Ag₂AuSn [#225] by DFT (PBE) -> mass per unit volume 11.20 g/cm³, ⟨d_NN⟩ 2.947 angstrom, a-axis lattice constant 6.806 angstrom, ⟨d⟩ from the Au site to its 8 NNs 2.947 angstrom
Cd2SeTe [R3m] by PET-OMAD-S (machine-learned potential) (remark: without LO-TO splitting) -> highest phonon wavenumber at q = 0 (without LO–TO splitting) 173 cm-1
NiNbO3 [P1] by PBE+U -> a-axis lattice constant 5.212 angstrom, cell length b 5.226 angstrom, unit-cell edge length c 5.669 angstrom
TiPtSiGe [#31], +3% strain along [100], no Poisson relaxation by DFT (PBEsol) (remark: doubtful: the average over energy may be far from the value at the Fermi level itself, and can even change the other way) -> DOS near E_F (about ±0.2 eV) 0.410 states/eV per atom
IrPt2 [Immm], +3% biaxial strain in the (001) plane, other dimensions held by PET-OMAD-S (machine-learned potential) -> strain-induced change in total energy 53.85 meV per atom, average of the two in-plane principal stresses (tension taken as positive) 17.79 GPa
brookite TiO₂ [#61] by mBJ -> calculated band gap E_g 3.26 eV; vs measured: band gap = 3.2 eV (brookite, direct)
ordered PdGe₀.₂₅Si₀.₇₅ [#6] by PET-OMat-S (machine-learned potential) -> average volume per atom 15.5 A^3/atom
InSbSe₂ [#156] by DFT (PBE) -> mass per unit volume 4.012 g/cm³, ⟨d_NN⟩ 2.756 angstrom, a-axis lattice constant 4.798 angstrom, unit-cell edge length c 8.188 angstrom, ⟨d⟩ from the In site to its 4 NNs 3.227 angstrom
w-InN, -3.6% equibiaxial strain in (112̄0) by GFN1-xTB (tight binding) (remark: without LO-TO splitting) -> highest phonon wavenumber at q = 0 (without LO–TO splitting) 450 cm-1; vs measured: InN (F-43m): highest zone-centre phonon = 457 cm⁻¹ (film, Raman scattering)
In₂GaS₄ [#156] by r2SCAN+D3(BJ) -> average volume per atom 23.8 A^3/atom
SnZn₂Se₂Te [#164] by DFT (PBEsol) -> DOS near E_F (about ±0.2 eV) 0.152 states/eV per atom
IrCu₅Al₆ [#47] by DFT (r2SCAN) -> DOS near E_F (about ±0.4 eV) 0.212 states/eV per atom
zircon-type ScPO4 [I41/amd], +1% biaxial strain in the (001) plane by PET-OMat-S (machine-learned potential) -> strain-induced change in total energy 1.455 meV per atom, average of the two in-plane principal stresses (tension taken as positive) 2.097 GPa
KBiZr2O6 [Pmm2] by r2SCAN+rVV10 -> calculated band gap E_g 3.68 eV
W₂RuAl₅ [#123] by DFT (PBEsol) -> a-axis lattice constant 3.797 angstrom, unit-cell edge length c 8.184 angstrom, mass per unit volume 8.494 g/cm³, ⟨d_NN⟩ 2.685 angstrom
CdI2-type HfS₂, (0001) plane strained biaxially by +2%, remaining dimensions unchanged by HSE06@PBE -> calculated E_g^dir 2.862 eV
HfZr3S8 [C2/c] by DFT (PBE) -> calculated band gap E_g 0.92 eV
SnSi₂ [#8], +3.6% strain along [100], no Poisson relaxation by DFT (PBEsol) -> ⟨d_NN⟩ 2.463 angstrom, shortest bond length from Si to its first coordination sphere 2.363 angstrom, longest Si–neighbour distance in the first coordination sphere 2.614 angstrom
CaCdO₂ [#123] by DFT (PBEsol) -> frequency of the highest optical mode at Γ in the computed cell 396.2 cm-1
LiNbO₃ [#12], under 12 GPa pressure by DFT (PBE) (remark: doubtful: it includes the strain energy of another functional's geometry) -> H − H(R3̄c) 81.46 meV per atom
6H-ZnS [P63mc], -4.5% biaxial strain in the (0001) plane, other dimensions held by GLLB-SC -> calculated E_g^dir 3.796 eV; vs measured: unstrained ZnS (6H, P63mc): band gap = 3.84 eV
In₂GeSiO₇ [#8] by DFT (PBE) -> a-axis lattice constant 6.707 angstrom, cell length b 8.838 angstrom, unit-cell edge length c 4.883 angstrom, mass per unit volume 5.200 g/cm³, ⟨d_NN⟩ 1.773 angstrom, lattice angle β of the conventional cell 102.6 °
HfMoN₂ [#164], -3% equibiaxial strain in (0001) by DFT (PBEsol) -> DOS near E_F (about ±0.2 eV) 0.229 states/eV per atom, ⟨v_F⟩ 4.032 10⁵ m/s
hexagonal NbSi₂ by DFT (PBE) -> elastic modulus C33 441.1 GPa, elastic modulus C44 133.1 GPa; vs measured: C33 = 468 GPa (single crystal, resonant ultrasound spectroscopy), C44 = 145.3 GPa (single crystal, resonant ultrasound spectroscopy)
VRu₂NbO₈ [#6] by PET-OMat-S (machine-learned potential) (remark: without LO-TO splitting) -> highest phonon wavenumber at q = 0 (without LO–TO splitting) 708 cm-1
Ga₂AlAs₃ [#8] by PBE+D3(BJ) (remark: doubtful: it includes the strain energy of another functional's geometry) -> configurational energy (Imm2 ordering taken as zero) -0.292 meV per atom
In3PAs2 [P3m1] by PET-OMAD-S (machine-learned potential) -> heat of formation -0.19 eV atom⁻¹
CaMgZn₄As₄ [#10], -1.2% equibiaxial strain in (001) by hybrid DFT (HSE06) -> calculated band gap E_g 0.68 eV
wolframite-type MgWO4 [P2/c] by DFT (PBEsol) -> static dielectric constant ε_0 13.6; vs measured: static permittivity = 18 (298 K, component eps11, 5-500 kHz)
w-BN [#186] by vdW-DF-cx -> average volume per atom 6.0 A^3/atom; vs measured: BN (F-43m): volume = 5.91 Å³/atom (diffraction)
ordered Zr₀.₅Ti₀.₅N [#187] by rSCAN -> calculated band gap E_g 0.00 eV
Ge3C [P3m1], +0.8% biaxial strain in the (0001) plane by DFT (r2SCAN) -> average volume per atom 17.5 A^3/atom